ZnSe in P63mc, on the lattice of ZnS | LDA (remark: without LO-TO splitting) | highest zone-center phonon 298 cm⁻¹; vs observed: unstrained ZnSe (zinc blende, F-43m): highest zone-centre phonon = 205 cm⁻¹ (powder, 300 K, Raman scattering)
Ag2HgI4 in I-4 | PBEsol (remark: doubtful) | mean electronic relative permittivity 6.045 | long-wavelength refractive index (mean over directions) 2.459
Ge2SiSn in I-42d, +1% [001] uniaxial strain | PBE | lowest optical phonon at the zone centre (negative if imaginary) 64.86 cm⁻¹
AlGa2N3 in Cm, +0.75% (001) biaxial strain | HSE06@PBE | calculated band gap 3.81 eV; vs observed: AlGa2N3 (alloy, P63mc): band gap = 4.09 eV (film, photoluminescence peak)
BaSrIn6 in Fm-3m, on the lattice of BaSrPb6 | PBE | calculated band gap 0.00 eV
CdSnO3 in R32 | PBEsol (remark: doubtful: it includes the strain energy of another functional's geometry) | formation energy -1.51 eV per atom
Hf2S3Se in P3m1 | PBE (remark: doubtful: it includes the strain energy of another functional's geometry) | formation energy -1.58 eV per atom
LiNbO3 in C2/m | PW91 (remark: doubtful: it includes the strain energy of another functional's geometry) | energy relative to the R3c structure 41.96 meV/atom
B2NP in R3m | PBEsol | volume 8.7 Å³ per atom
FeMn in Pm-3m | r2SCAN | volume 11.8 Å³ per atom
AlFeHfZr in F-43m | PBEsol | density of states within about 0.2 eV of the Fermi level 1.321 states/eV per atom | mean Fermi velocity 1.939 10⁵ m/s
PdCoSi in P-62m | PET-OMat-S (machine-learned potential) | volume 12.7 Å³ per atom
alpha-quartz O2Si | PBEsol | volume 12.8 Å³ per atom; vs observed: volume = 12.58 Å³/atom (298 K, diffraction)
YTaBr7Cl in P1, +2.4% biaxial strain in the (100) plane | LDA | calculated smallest direct gap 1.332 eV
CrFeCN in P3m1, -1.6% biaxial strain in the (0001) plane | PBE | magnetic moment 0.49 μB per atom
Cs2F6Ni in Fm-3m | HSEsol | calculated smallest direct gap 4.287 eV